First-principles data

C (space group No. 227) by revTPSS -> zone-center TO phonon frequency 1301 cm^-1, zone-centre longitudinal optic mode frequency 1301 cm^-1; vs measured: zone-centre TO phonon = 1333 cm⁻¹ (diamond, 298 K, isotopically enriched 12C, degenerate TO/LO), zone-centre LO phonon = 1332.5 cm⁻¹ (diamond, TO and LO equal, Raman)
ZB InP by hybrid DFT (HSE06) -> computed smallest direct gap 1.37 eV; vs measured: band gap = 1.42 eV (zincblende)
Zn2In2S5 (space group R3m) by LAK -> a-axis lattice constant 3.938 Å, c lattice constant 46.194 Å; vs measured: a = 3.85, c = 46.27 Å (diffraction)
rock-salt VN (space group Fm-3m) by rVV10 -> longitudinal sound velocity 8.79 km s⁻¹, shear-wave speed 4.85 km s⁻¹, Debye temperature 771 K; vs measured: Debye temperature = 527 K (NaCl type, 298 K, diffraction, X-ray Debye-Waller factors)
ScOs2 (space group No. 194) by B3LYP -> mean atomic volume 16.9 Å³/atom
CsCl-type TlBr (space group Pm-3m) by r2SCANh -> aggregate shear modulus 10.3 GPa, Young's modulus (isotropic average) 27.0 GPa, orientation-averaged Poisson's ratio 0.316, single-crystal elastic constant C11 42.3 GPa, single-crystal elastic constant C12 15.6 GPa, single-crystal elastic constant C13 15.6 GPa; vs measured: shear modulus = 8.8 GPa, Young's modulus = 24 GPa, Poisson's ratio = 0.33, C11 = 37.6 GPa (cubic, single crystal, 298 K), C12 = 14.8 GPa (cubic, single crystal, 298 K)
half-Heusler YNiSb by hybrid DFT (HSE06) -> E_f -1.07 eV per atom
farringtonite Mg3(PO4)2 (space group P21/c) by rVV10 -> mean atomic volume 12.5 Å³/atom; vs measured: volume = 10.99 Å³/atom (diffraction)
CaZn2P2 (space group No. 164) by vdW-DF-cx -> E_f -0.74 eV per atom
NaYbS2 (space group R-3m) by vdW-DF3-opt2 -> Yb spin magnetic moment ms 0.50 μ_B
LaB4 (space group No. 127) by revPBE+D3 -> mean atomic volume 10.8 Å³/atom; vs measured: volume = 11.21 Å³/atom (diffraction)
Na2Te (space group Fm-3m) by revTPSS -> computed smallest direct gap 2.29 eV
rhombohedral NdAlO3 by PBE0 -> electronic part of the relative permittivity (εel) 4.05
Pd (space group Fm-3m) by vdW-DF3-opt2 -> mean atomic volume 14.9 Å³/atom; vs measured: volume = 14.75 Å³/atom (diffraction)
LaOBr (space group No. 129) by DFT (PBE) (remark: it relaxed far from the starting structure) -> E_f -2.98 eV per atom
antifluorite Li2Se by DFT (r2SCAN) -> mean atomic volume 17.9 Å³/atom; vs measured: volume = 18.05 Å³/atom (diffraction)